bismuth copper selenium oxide (space group No. 129) by SCAN -> longitudinal speed of sound 3.80 km/s, transverse speed of sound 1.92 km/s, Debye temperature 246 K; vs experiment: longitudinal speed of sound = 3290 m/s, transverse speed of sound = 1.9 km/s (polycrystal, 295 K, ultrasonic pulse-echo), Debye temperature = 243 K (298 K, from elastic constants)
LuNiSi3 (space group Cmmm) by PBE0 -> energy of formation -0.69 eV/atom
rock-salt chromium(III) nitride by r2SCAN0 -> TO phonon at Γ 446 cm⁻¹
KSbSe2 (space group No. 2) by BEEF-vdW -> volume 35.3 Å³/atom; vs experiment: volume = 30.48 Å³/atom (diffraction)